[DD-r²SCANH with spin-orbit coupling] CuCdGaS₃ (space group Cm): calculated VBM–CBM gap = 1.69 eV
[r²SCAN+rVV10] LiMgAlF₆ (space group P321): calculated VBM–CBM gap = 8.97 eV
[HSE06] CdI2-type silicon disulfide (space group P3̄m1): calculated VBM–CBM gap = 2.22 eV
[HSE06] FeAlTiO₅ (space group Cmc2₁): calculated VBM–CBM gap = 3.68 eV
[HSE06] wurtz-kesterite copper zinc silicon sulfide: calculated VBM–CBM gap = 3.05 eV; vs expt.: Cu2ZnSiS4 (phase not stated): optical gap = 3.25 eV (300 K, unpolarized light, optical absorption)
[HSE06] Mn₃GeO₆ (space group R3): calculated VBM–CBM gap = 2.36 eV
[HSE06] Hg₂CdTe₂S (space group Imm2): calculated VBM–CBM gap = 0.42 eV
[HSE06] sodium yttrium oxide (space group C2/c): calculated VBM–CBM gap = 5.96 eV
[HSE06] CaFe2O4-type BaLa₂O₄: calculated VBM–CBM gap = 4.57 eV
[HSE06] CaMg₃(CO₃)₄ (space group R32): calculated VBM–CBM gap = 7.06 eV
[HSE06] strontium arsenate (space group R3̄m): calculated VBM–CBM gap = 6.15 eV
[HSE06 with spin-orbit coupling] Tl₂Hg₃Te₄ (space group C2/c): calculated VBM–CBM gap = 1.12 eV; vs expt.: optical gap = 0.9 eV (at an unstated temperature)